First-principles data

formula  space group  case  lab value  functional  remark  result
Pb3ZrTi2O9  P4mm  -  -  HSE06 hybrid DFT  -  theoretical band gap 2.86 eV
Sr₂ZrPbO₆  Amm2  -  -  MACE-MPA-0+D3(BJ) (machine-learned potential)  -  frequency of the lowest Γ-point optical mode (negative values denote imaginary frequencies) -27.19 cm⁻¹
PdNiGe  P63/mmc  -  -  DFT-LDA  -  N(E) within ~0.2 eV of EF 0.601 states/eV per atom
GaTe  -  two-dimensional (2D) nanosheet  -  DFT (PBE)  -  in-plane ⟨Y2D⟩ 54.16 N/m
orthorhombic CaCl2  Pnnm  -  volume 28.09 Å³/atom (diffraction)  DFT (PBEsol)  -  average volume per atom 27.3 Å³/atom
zinc-blende GaAs  F-43m  -  volume 22.59 Å³/atom (diffraction)  DFT (PBEsol)  -  average volume per atom 22.7 Å³/atom
Li₂NbAsO₆  R3̄  -  -  DFT (PBE)  -  frequency of the lowest Γ-point optical mode (negative values denote imaginary frequencies) 53.01 cm⁻¹
GaBAsSb  R3m  -  -  PET-OMAD-S (machine-learned potential)  -  E_f 0.23 eV atom⁻¹
FeMn3Te4  C2/m  -  -  r2SCAN meta-GGA  doubtful: it includes the strain energy of another functional's geometry  E_f -0.39 eV atom⁻¹
TiTaNbN3  Pmm2  -  -  TPSS  doubtful: it includes the strain energy of another functional's geometry  E_f -1.30 eV atom⁻¹
Mn₂SeTe  P3m1  -  -  rev-vdW-DF2  not the ground state  mean carrier speed at the Fermi energy 1.496 10⁵ m/s; largest on-site spin moment 4.343 μ_B
MgZnSi₂N₄  Pc  -  -  AM05  -  reciprocal of the direction-averaged inverse hole effective mass 1.143 m_e
LuTaO₄  P4̄m2  -  -  HSE06@PBE  -  theoretical minimum direct band gap 5.112 eV
SnSiO₄  P2₁/c  +2% strain applied along the [100] axis  -  rigid-ion Morse (force field)  -  strain-induced change in total energy 4.063 meV per atom; uniaxial stress (tension positive) 6.395 GPa
Mg2SeTe  Pmn21  -  -  PBEsol+D3  -  compression modulus 45 GPa
SnO₂  P4₂/nmc  -  SnO2 (P42/mnm): band gap 3.6 eV (bulk)  GW (G0W0 from LDA)  -  theoretical minimum direct band gap 1.667 eV